Simulation summary

DFT-LDA run on WRuRhPt (Pmmm) finished: electronic density of states near the Fermi level (within about 0.2 eV) = 0.824 states/eV per atom, average band velocity magnitude at E_F = 3.758 10⁵ m/s
DFT (PBEsol) run on ordered Al0.25In0.75N (Pm-3m, No. 221) finished: ΔH_f = -0.03 eV per atom
SG4 run on TiPtHg (P4/nmm), on the lattice of TiPtAu finished: electronic density of states near the Fermi level (within about 0.2 eV) = 0.936 states/eV per atom
PBEsol+D3 run on Zn3SSe2 (I-4m2), +1.6% biaxial strain in the (001) plane finished: energy difference ΔE with respect to the unstrained lattice = 2.387 meV atom⁻¹, mean in-plane stress σ_∥ (positive = tensile) = 1.266 GPa
DFT (PBEsol) run on YCuSnSe2S (Cc, No. 9), -1.2% isotropic strain within the (100) plane finished: minimum optical phonon frequency ω_min at the Γ point (imaginary modes negative) = 33.92 cm^-1, orientationally averaged electronic relative permittivity ε_r,∞ = 12.21, isotropically averaged refractive index n(λ → ∞) = 3.495
r2SCAN meta-GGA run on BaGaAlSe4 (P4/nbm, No. 125), +1.5% isotropic strain within the (001) plane (remark: without LO-TO splitting) finished: ω_max(Γ) = 397 cm^-1
HSE06 hybrid DFT run on Zr2WTa3 (R-3m, No. 166) finished: electronic density of states near the Fermi level (within about 0.2 eV) = 1.077 states/eV per atom, modulus of rigidity (Hill average) = 46.85 GPa, VRH-averaged elastic modulus E = 129.0 GPa, C11 = 234.5 GPa, C12 = 138.1 GPa, C13 = 132.3 GPa
r2SCAN meta-GGA run on LiZrRhPb (F-43m) finished: V/N = 17.4 Å3/atom
HSEsol run on Nb3Cu2 (I4/mmm, No. 139), cell parameters taken from V3Cu2 finished: calculated electronic band gap = 0.00 eV
SOGGA11-X run on MgH4O2BrCl (Cm, No. 8) finished: V/N = 14.9 Å3/atom
SevenNet-0 (machine-learned potential) run on Cu3PSe4 (copper selenophosphate) (I-42m, No. 121) finished: bulk modulus K = 63 GPa
PBEsol+D3 run on ordered In0.2Ga0.8P (I-4, No. 82) (remark: doubtful: it includes the strain energy of another functional's geometry) finished: ΔH_f = -0.35 eV per atom
SG4 run on Ba2Al4Si3Ge (P-4m2, No. 115) finished: V/N = 21.4 Å3/atom
r2SCAN+D3(BJ) run on Hf2IClBr4 (Pm, No. 6) finished: average nearest-neighbor distance at the 8-coordinate Hf site = 2.784 angstrom
rMS-RPBEl run on Ga2O3 (gallium oxide) (R-3, No. 148), 6 GPa finished: calculated E_g (direct) = 3.289 eV [observed: Ga2O3 (β, C2/m) at ambient pressure: smallest direct gap = 4.9 eV (ARPES)]
r2SCAN meta-GGA run on CdZn5STe3Se2 (Cm, No. 8) finished: average electron effective mass = 0.13 m_0
HSE06 hybrid DFT run on YAgSSe (R-3m, No. 166) finished: calculated E_g (direct) = 2.503 eV, hole effective mass (harmonic mean over directions) = 0.956 m_0
DFT (PBEsol) run on Sr2ZrTiO6 (C2/m, No. 12), -1.6% isotropic strain within the (001) plane (remark: without LO-TO splitting) finished: ω_max(Γ) = 822 cm^-1
r2SCAN meta-GGA run on Ru2CoAl3 (Cmmm, No. 65) (remark: without LO-TO splitting) finished: ω_max(Γ) = 390 cm^-1
MACE-MPA-0 (machine-learned potential) run on BaZnTe2O7 (Ama2), -3% biaxial strain in the (001) plane finished: V/N = 14.3 Å3/atom [observed: unstrained BaZnTe2O7 (Ama2): volume = 14.12 Å³/atom (296 K, diffraction)]
r2SCAN meta-GGA run on CaNiLiGa (R3m, No. 160) finished: V/N = 18.7 Å3/atom
r2SCAN meta-GGA run on ordered ZnSe0.125Te0.875 (P-42m, No. 111) (remark: doubtful) finished: average κ_L at 300 K = 12.51 W/m·K, lattice contribution to the thermal conductivity normal to the c axis at 300 K = 12.72 W/m·K, lattice thermal conductivity in the c direction at 300 K = 12.08 W/m·K, orientation-averaged phonon thermal conductivity at 300 K for isotopically pure material = 12.90 W/m·K
SevenNet-0+D3(BJ) (machine-learned potential) run on CaAgSb (P63mc, No. 186) finished: bulk modulus K = 54 GPa
SevenNet-l3i5 (machine-learned potential) run on La2SeSHF (P-6m2, No. 187), superlattice with a 2 + 2 repeat finished: C44 = 34.85 GPa, Poisson's ratio (Voigt–Reuss–Hill average) = 0.288, longitudinal wave velocity of the polycrystalline aggregate = 4.686 km/s, v_t (polycrystal) = 2.558 km/s, elastic-constant Debye temperature T_D = 313.8 K